Computed values

Formula	Symmetry	System	Functional	Remark	Result	experimental value
boron monophosphide (BP)	#160	-	rVV10	-	volume 16.7 Å³/atom	BP (F-43m): volume 11.68 Å³/atom (diffraction)
Cr4MnFeB4	#83	-	GGA-PBE	-	volume 8.8 Å³/atom	-
PbSnSeTe	P4/mmm	-1.5% uniaxial strain along [100]	GGA-PBE	-	lattice constant c 6.317 Å; density 7.045 g/cm³; mean distance to the nearest neighbour 3.152 Å; shortest distance from Pb to its first shell of neighbours 3.152 Å; longest distance from Pb to its first shell of neighbours 3.158 Å; mean transverse strain 0.462 %	-
ordered Si0.5Ge2.5N4	#6	+3% biaxial strain in the (001) plane, other dimensions held	r²SCAN	-	calculated band gap 2.31 eV	-
monoclinic niobium(IV) telluride	#12	+1.6% biaxial strain in the (001) plane	optB88-vdW	-	volume 28.8 Å³/atom	unstrained NbTe2 (C2/m): volume 26.20 Å³/atom (diffraction)
ordered In0.5Ga0.5S	#123	-	DFT-LDA	-	elastic constant C33 132.7 GPa; elastic constant C44 23.56 GPa; Poisson's ratio (Hill average) 0.334; longitudinal speed of sound in a polycrystal 4.634 km/s; transverse speed of sound in a polycrystal 2.313 km/s; elastic Debye temperature 288.1 K	-
AuInSe2	#156	-	GGA-PBEsol	-	formation energy -0.18 eV/atom	-
TaNb2WC2	#156	P3m1 order with 10% unlike pairs	PET-OMAD-S (machine-learned potential)	-	volume 13.4 Å³/atom	-
Ta3SbO10	#6	-	GGA-PBE	-	lattice constant a 3.882 Å; lattice constant b 3.877 Å; lattice constant c 13.15 Å; density 6.921 g/cm³; mean distance to the nearest neighbour 1.943 Å; β of the conventional cell 90.71 °	-
wurtzite aluminium nitride	-	-	HSE06@PBE	-	calculated band gap 5.62 eV	band gap 6.2 eV (adamantine, 300 K)
cadmium monoxide (CdO)	#216	-	MACE-MPA-0 (machine-learned potential)	-	formation energy -1.13 eV/atom	CdO (monteponite, Fm-3m): formation enthalpy -258.2 kJ/mol, or -1.338 eV/atom
ZrSn4S8Se2	#156	-	PBE+D3(BJ)	-	hole mass (harmonic mean over directions) 0.578 m_e	-
ordered GaP0.2As0.8	#160	-	r²SCAN	doubtful: it includes the strain energy of another functional's geometry	formation energy -0.46 eV/atom	-
CoNiTi2O6	R3	+6.75% shear strain between [1-100] and [11-20]	GGA-PBE	-	largest spin moment on one atom 2.536 μB; energy relative to the unstrained cell 10.19 meV/atom; shear stress 4.678 GPa	-
RuNiCu	#107	-	GGA-PBEsol	-	elastic constant C13 191.6 GPa; elastic constant C33 270.9 GPa; elastic constant C44 135.6 GPa; Drude plasma energy (mean over directions) 5.507 eV; Drude plasma energy (in the basal plane) 5.894 eV; Drude plasma energy (along c) 4.634 eV	-
CoCu2	#139	+1% biaxial strain in the (110) plane	WC	-	calculated band gap 0.00 eV	-